Task: estimate the GGA-PBE result for a two-dimensional (2D) nanosheet of BiSbS₃ (remark: doubtful).
Answer: ionization energy 6.13 eV

Q: What does TPSS give for hexagonal MoRu [P6̄m2] (biaxial ε_∥ = -0.8%, (0001) plane)?
A: The density of states within about 0.2 eV of the Fermi level is 0.843 states/eV per atom and the mean Fermi velocity is 5.387 10⁵ m/s.

Q: What does GGA-PBE give for hexagonal Na₂Pd₃Ni₃Ge₄ [P6/mmm] (+1% strain applied along the [0001] axis)?
A: The mean transverse strain is -0.436 %.

Task: estimate the GGA-PBEsol result for rutile GeO2 [P42/mnm] (-0.8% uniaxial strain along [100]).
Answer: mean electron mass 0.21 m_e

Q: What does AM05 give for a two-dimensional (2D) nanosheet of SnCdSSe (remark: doubtful)?
A: The ionization energy is 3.96 eV.

Q: What does GGA-PBEsol give for Ag [Fm-3m]?
A: The mean Fermi velocity is 14.12 10⁵ m/s.

Q: What does GGA-PBE give for TiO2(B) [C2/m] (+1% uniaxial strain along [010])?
A: The energy relative to the unstrained cell is 0.784 meV/atom and the uniaxial stress, positive in tension is 2.229 GPa.

Q: What does PET-OMat-S (machine-learned potential) give for ZnAl2ZrN4 [Pm]?
A: The bulk modulus is 158 GPa.

Task: estimate the EAM (force field) result for orthorhombic W₄Mo₃ [Fmm2] (-1% strain applied along the [010] axis).
Answer: energy relative to the unstrained cell 1.820 meV/atom and uniaxial stress, positive in tension -3.681 GPa

Task: estimate the GW (G₀W₀@PBE) result for β-InSe [P63/mmc] (+0.8% biaxial strain in the (0001) plane).
Answer: calculated smallest direct gap 0.760 eV
In the lab, unstrained InSe (P63/mmc) shows a band gap of 1.34 eV (12 K, photoluminescence).

Task: estimate the GGA-PBE result for tetragonal LaPdBiSb [P4/nmm] (using the LaAgBiSb cell parameters).
Answer: density of states within about 0.2 eV of the Fermi level 0.745 states/eV per atom

Task: estimate the SevenNet-0 (machine-learned potential) result for orthorhombic ThVB₄ [Cmmm] (remark: without LO-TO splitting).
Answer: top optical phonon 829 cm-1

Q: What does GGA-PBE give for rhombohedral NaCrSe₂ [R3̄m]?
A: The mean electron mass is 0.39 m_e.

Q: What does PBE+D3(BJ) give for hexagonal gallium(II) telluride [P6₃/mmc] (using the GaSe cell parameters)?
A: The mean distance to the nearest neighbour is 2.469 Å and the mean distance from the Te site to its 3 nearest neighbours is 2.579 Å.

Task: estimate the PET-OMat-S (machine-learned potential) result for CoNiAl2 [P4/mmm] (+2% biaxial strain in the (001) plane).
Answer: volume 12.0 Å³/atom

Q: What does PW91 give for tetragonal CaMnSe₂ [I4₁/amd]?
A: The net moment is 0.00 μB/atom.

Q: What does PET-OMAD-S (machine-learned potential) give for orthorhombic ordered Sb₀.₅PAs₀.₅Ga [Imm2] (biaxial ε_∥ = -2%, (100) plane)?
A: The energy relative to the unstrained cell is 7.308 meV/atom and the mean in-plane stress, positive in tension is -2.661 GPa.

Q: What does MACE-MPA-0 (machine-learned potential) give for tetragonal GaScAl₂O₆ [I4̄2m] (remark: without LO-TO splitting)?
A: The top optical phonon is 1007 cm-1.

Task: estimate the r²SCAN result for tetragonal ScH₂F [P4/mmm].
Answer: energy of formation -1.60 eV/atom

Q: What does GGA-PBEsol give for rhombohedral ordered In₀.₂Al₀.₈Sb [R3m] (remark: doubtful)?
A: The mean electronic relative permittivity is 13.33 and the long-wavelength refractive index (mean over directions) is 3.651.

Q: What does r²SCAN give for tetragonal lutetium orthotantalate [P4̄m2]?
A: The hole mass (harmonic mean over directions) is 1.497 m_e.

Q: What does PET-OMat-S (machine-learned potential) give for hexagonal RuIr [P6̄m2] (biaxial ε_∥ = -0.5%, (101̄0) plane)?
A: The energy relative to the unstrained cell is 1.347 meV/atom and the mean in-plane stress, positive in tension is -3.118 GPa.

Q: What does MACE-MPA-0 (machine-learned potential) give for trigonal MgZn₂Se₃ [P3m1]?
A: The energy of formation is -0.89 eV/atom.

Task: estimate the GGA-PBE result for ferroelectric orthorhombic hafnium dioxide (biaxial ε_∥ = -1.5%, (001) plane).
Answer: longest distance from O to its first shell of neighbours 2.222 Å and strain normal to the (001) plane 0.913 %